Calculated properties

r2SCAN gives BaNiPdP4 (space group No. 119) an atomic volume of 19 Å³/atom.
EAM (force field) predicts that Au9CuAg2 (space group Cmmm) (at 4 GPa) has an atomic volume of 16 Å³/atom.
MACE-MPA-0 (machine-learned potential) predicts that CoPt2Ni5 (space group No. 139) has an atomic volume of 12 Å³/atom.
MACE-MPA-0 (machine-learned potential) gives PbSiGe2 (space group No. 25) an atomic volume of 26 Å³/atom.
SevenNet-l3i5 (machine-learned potential) gives Ni3Si4 (space group No. 12) ((010) in-plane biaxial strain of +1.2%) an atomic volume of 13 Å³/atom.
PBEsol predicts that La2V2B3 (space group C2/m) has an atomic volume of 18 Å³/atom.
PBEsol predicts that ZrPt5Co2 (space group No. 139) (AFM, alternating (100) planes) has an atomic volume of 14 Å³/atom.
r2SCAN predicts that Hf2N (space group No. 141) (+1.6% uniaxial strain parallel to [110]) has an atomic volume of 16 Å³/atom.
PBEsol gives CsMg2Cd2As3 (space group No. 47) an atomic volume of 27 Å³/atom.
HSE06 gives MgGa2SiAs4 (space group Ama2) an atomic volume of 23 Å³/atom.
PBEsol predicts that Mg3Y3RhCuZn (space group No. 190) has an atomic volume of 21 Å³/atom.
HSE06 gives Y5Zr3N8 (space group No. 166) an atomic volume of 13 Å³/atom.
r2SCAN predicts that La2Cu2O5 (space group No. 55) ((100) in-plane biaxial strain of -0.8%) has an atomic volume of 12 Å³/atom. Measurements on unstrained La2Cu2O5 (Pbam) find a volume of 12.52 Å³/atom (296 K, diffraction).
vdW-DF-cx predicts that UPdPt4 (space group No. 216) has an atomic volume of 17 Å³/atom.
PBEsol gives TiSn3S7Se (space group No. 160) (+1% uniaxial strain parallel to [0001]) an atomic volume of 23 Å³/atom.
HSE06 predicts that K2CN2 (space group No. 139) has an atomic volume of 25 Å³/atom.
PBEsol predicts that TaNb2N3 (space group No. 71) has an atomic volume of 11 Å³/atom.
PBEsol gives LaC2 (space group No. 225) an atomic volume of 17 Å³/atom. As measured, LaC2 (I4/mmm) has a volume of 16.95 Å³/atom (diffraction).
PBEsol predicts that Ti3CrCN (space group Amm2) (spins 120° spiral) has an atomic volume of 12 Å³/atom.
r2SCAN gives WCo (space group Pmma) an atomic volume of 13 Å³/atom.
SevenNet-0+D3(BJ) (machine-learned potential) predicts that C6H6AlIO2 (space group No. 2) has an atomic volume of 12 Å³/atom.
PBEsol gives BaPbRu2O6 (space group No. 156) an atomic volume of 14 Å³/atom.
PBEsol predicts that Hf2Zr4RuSn2 (space group Amm2) has an atomic volume of 21 Å³/atom.
LDA predicts that RbNiO6I (space group P312) (at 6 GPa) has an atomic volume of 14 Å³/atom.